Simulation summary

At the MEAM (force field) level, Co₃Fe [P4/mmm] ((100) plane strained biaxially by +2%, remaining dimensions unchanged) shows a strain energy Es of 13.90 meV atom⁻¹ and an average in-plane normal stress (+ tensile, − compressive) of 8.899 GPa.

At the HSE06@PBE level, Al₄Se₃S [P3m1] (under biaxial strain of +0.8% in the (0001) plane) shows a calculated direct band gap of 2.858 eV.

According to DFT-PBEsol, AgRbS [P4/nmm] has a lowest zone-center optical phonon frequency (negative if imaginary) of 56.17 cm⁻¹.

According to DFT-PBE, a 2D sheet of GaTe has an average two-dimensional elastic modulus E2D of 54.24 N/m.

In experiments on CoAl (Pm-3m), the bulk modulus is 162 GPa. According to r2SCAN+rVV10, B2 CoAl [Pm-3m] has a compression modulus of 202 GPa.

According to DFT-PBEsol, Cu₂HfSc [P4/mmm] has a cell volume per atom of 16.5 Å³ per atom.

According to DFT-PBEsol, CuCoTi₂ [P4/mmm] (under biaxial strain of +0.5% in the (100) plane) (remark: doubtful) has a net magnetic moment μ of 0.08 μ_B/atom.

According to DFT-PBE, Sn₂CaPbO₆ [P4/mmm] (using the PbCaTi₂O₆ cell parameters) has a calculated energy gap of 2.95 eV.

At the WC level, PtRu₂Co₃Si₃ [Amm2] (using the Pd₃Ru₂PtSi₃ cell parameters) shows a net magnetic moment μ of 0.51 μ_B/atom.

When unstrained BaF2 (fluorite, Fm-3m) is measured, the highest zone-centre phonon is 240.9 cm⁻¹ (single crystal, 300 K, Raman spectroscopy). According to PW91, fluorite-type BaF₂ ((110) plane strained biaxially by -3%, remaining dimensions unchanged) (remark: without LO-TO splitting) has a highest phonon wavenumber at q = 0 (without LO–TO splitting) of 267 cm⁻¹.

According to RPBE, cubic perovskite NiTlF₃ has a cell volume per atom of 14.8 Å³ per atom.

According to DFT-PBEsol, ScTlMo2O8 [P-3m1] (-1.2% uniaxial strain along [0001]) has a lattice constant a of 5.821 angstrom, a c-axis lattice parameter of 7.258 angstrom, a mass density of 4.438 g/cm3, a mean nearest-neighbour (NN) spacing of 1.883 angstrom, a minimum distance from Mo to its nearest neighbors of 1.725 angstrom and a d_max from Mo to its first coordination shell of 1.783 angstrom.

At the DFT (r2SCAN) level, CoK₂CsF₅ [P4/mbm] shows a net magnetic moment μ of 0.33 μ_B/atom.

According to DFT-PBEsol, SnSi₃CGe₃ [Pmm2] has an electronic DOS in a window of about ±0.2 eV centered on the Fermi energy of 0.185 states/eV per atom.

According to DFT (LDA), ZrHf3O8 [Pmmm] (remark: doubtful: it includes the strain energy of another functional's geometry) has a formation energy per atom of -3.81 eV/atom.

At the DFT-PBE level, NbLiO₃ [P4/mbm] shows an energy difference ΔE with respect to the R3c phase of 104.8 meV atom⁻¹.

In experiments on unstrained MgO (Fm-3m), the band gap is 7.6 eV. According to GW (G0W0 from PBE), MgO ((001) plane strained biaxially by +2.4%, remaining dimensions unchanged) has a calculated energy gap of 6.62 eV.

At the hybrid DFT (HSE06) level, a sheet of SnS (+3.2% uniaxial strain along a shortest lattice vector) (remark: doubtful: the k-points may have missed a band edge, or a crossing of bands) shows a CBM depth below vacuum of 3.11 eV.

According to DFT-PBEsol, a sheet of Mo3SSe5 (remark: doubtful) has a CBM depth below vacuum of 4.69 eV.

At the SevenNet-0 (machine-learned potential) level, Zr₂Hf₃N₅ [C2/m] shows a lowest zone-center optical phonon frequency (negative if imaginary) of 92.77 cm⁻¹.

At the rigid-ion Morse (force field) level, SnZn₂GeO₆ [R3] (under biaxial strain of +0.75% in the (0001) plane) shows a strain energy Es of 1.401 meV atom⁻¹ and an average in-plane normal stress (+ tensile, − compressive) of 2.905 GPa.

According to MACE-MPA-0 (machine-learned potential), HfZrSnSiSe8 [Pmmm] (remark: without LO-TO splitting) has a highest phonon wavenumber at q = 0 (without LO–TO splitting) of 270 cm⁻¹.

At the DFT (LDA) level, Hf₃Si₃N₈ [Imm2] shows a cell volume per atom of 10.8 Å³ per atom.

According to DFT-PBE, CuNi₂As [P3̄c1] has a lattice constant a of 6.995 angstrom and a c-axis lattice parameter of 7.083 angstrom.